Ru4Ge3C [R3] by GGA-PBEsol → density 9.851 g/cc, mean nearest-neighbor separation 2.181 Å, a-axis lattice constant 6.968 Å, lattice parameter c 7.626 Å, ⟨d$_{NN}$⟩ (C site, 4-fold coordination) 2.058 Å
NbTiO$_4$ [Cmmm] by r²SCAN → electronic density of states near the Fermi level (within about 0.2 eV) 0.541 states/eV per atom
TaSbO5 [I4mm] by PBE0@PBE → calculated bandgap 4.5 eV
Ga4As3P [P-43m] by HSE → calculated direct gap E$_g$,dir 1.364 eV [observed: Ga4As3P (alloy, F-43m): band gap 1.72 eV (film, photoluminescence)]
LiGeH3O3 [Pna21] by r2SCAN+D3(BJ) → harmonic mean of the directional hole effective masses 2.863 mₑ
MgZnO2 [P-4m2] by GW (G0W0@PBE) → calculated bandgap 3.6 eV [observed: Mg0.5Zn0.5O (alloy): band gap 4.5 eV (film)]
Al$_3$VO$_6$ [R3] by MACE-MPA-0 (machine-learned potential) → bulk modulus K 219 GPa
PdRuMn$_6$ [P-6m2] by SCAN → electronic density of states near the Fermi level (within about 0.2 eV) 1.093 states/eV per atom
Cu$_2$Mg [Fd-3m], 15 GPa by GGA-PBEsol → electronic density of states near the Fermi level (within about 0.2 eV) 0.406 states/eV per atom, temperature of fusion (T$_{fus}$) 1469 K [observed: Cu2Mg (Fd-3m) at ambient pressure: melting point 1073 K (cooling curves)]
ordered In$_{0.5}$Al$_{0.5}$P [P-4m2], -1.5% (001) biaxial strain by PBEsol0 → calculated direct gap E$_g$,dir 3.218 eV [observed: In0.5Al0.5P (zincblende random alloy, F-43m): smallest direct gap 2.6 eV (film, low-temperature optical absorption)]
rock-salt CsCl [Fm-3m], in the CsBr lattice by GGA-PBEsol → low-frequency dielectric constant 9 [observed: unstrained CsCl (Pm-3m): static permittivity 7.2 (infrared reflectivity oscillator fit)]
Pb2SnSe3 [P-3m1], at 3 GPa by GGA-PBE → wavenumber of the lowest-lying optical phonon at the Brillouin zone centre (negative if imaginary) 41.97 cm⁻¹
HfVMn [Imma], +2% uniaxial strain along [001] by WC → volume 15 A^3/atom
TaScB$_4$ [Pmmm] by GGA-PBE → volume 9 A^3/atom
monoclinic WO$_3$ [P2$_1$/c], ε$_{biax}$ = +2% in the (001) plane, all other strains zero by GGA-PBEsol → mean nearest-neighbor separation 1.811 Å, minimum first-shell distance around O 1.800 Å, distance from O to its farthest first-shell neighbor 2.100 Å
GaPdLiF$_6$ [P-31c], +2% (0001) biaxial strain by r²SCAN → electronic density of states near the Fermi level (within about 0.4 eV) 0.566 states/eV per atom, E(ε) − E(0) 2.845 meV per atom, half-trace of the in-plane stress tensor (compression negative) 2.190 GPa
SnGeSe4 [P2/m], -3% biaxial strain in the (100) plane by PBE+D3(BJ) → volume 23 A^3/atom
SnBi$_2$PbO$_6$ [R32] by MACE-MPA-0 (machine-learned potential) → formation enthalpy -1.3 eV/atom
TaCu [Pm-3m] by revPBE → volume 15 A^3/atom
ordered GeS$_{0.5}$Se$_{0.5}$ [R-3m] by GGA-PBEsol → C$_{44}$ 72.75 GPa, Poisson's ratio (Voigt–Reuss–Hill average) 0.204, longitudinal wave speed c$_L$ in a polycrystal 5.097 km/s, transverse elastic wave velocity in the polycrystal 3.109 km/s, Θ$_D$ (elastic) 375.1 K
ordered AlTe$_{0.25}$Se$_{0.25}$S$_{0.5}$ [P3m1] by PET-MAD-S 1.6+D3(BJ) (machine-learned potential) (remark: without LO-TO splitting) → highest Γ-point phonon frequency 458 cm⁻¹
CrTaN$_2$ [Imm2] by vdW-DF-cx → formation enthalpy -1.0 eV/atom
Sn$_2$NiPtZr$_2$ [R3m], [1-100] axis strained uniaxially by +3% by r²SCAN (remark: doubtful) → electron effective mass 0.93 mₑ
CdZn3Te4 [Amm2] by GGA-PBEsol → formation enthalpy -0.4 eV/atom
Au$_5$Sr [P6/mmm] by LDA → electronic density of states near the Fermi level (within about 0.2 eV) 0.312 states/eV per atom
ordered Sc$_{0.875}$Ga$_{0.125}$N [P-6m2] by LAK → harmonic mean of the directional hole effective masses 0.359 mₑ
ordered In$_{0.75}$Ga$_{0.25}$N [C2/m] by GGA-PBEsol → volume 12 A^3/atom
arsenolite (As$_2$O$_3$) [Fd-3m] by r2SCAN+rVV10 → volume 16 A^3/atom [observed: volume 16.97 Å³/atom (295 K, diffraction)]
ordered In$_{0.875}$Ga$_{0.125}$P$_{0.5}$As$_{0.5}$ [Pmm2], ε$_{biax}$ = +1.6% in the (001) plane, all other strains zero by PET-MAD-S 1.6 (machine-learned potential) → E(ε) − E(0) 5.485 meV per atom, half-trace of the in-plane stress tensor (compression negative) 2.021 GPa
MgCoO2 [P3m1] by PET-OMat-S (machine-learned potential) (remark: not the ground state; without LO-TO splitting) → highest Γ-point phonon frequency 511 cm⁻¹
Ni$_3$Ta$_3$GeSi$_2$ [P-62m], 12 GPa by GGA-PBEsol → a-axis lattice constant 6.065 Å, lattice parameter c 3.641 Å, density 12.14 g/cc, mean nearest-neighbor separation 2.398 Å, ⟨d$_{NN}$⟩ (Ta site, 15-fold coordination) 2.819 Å
LiCa2Tl [Fm-3m] by GGA-PBEsol → C$_{44}$ 30.80 GPa, Poisson's ratio (Voigt–Reuss–Hill average) 0.209, longitudinal wave speed c$_L$ in a polycrystal 3.638 km/s, transverse elastic wave velocity in the polycrystal 2.206 km/s, Θ$_D$ (elastic) 240.3 K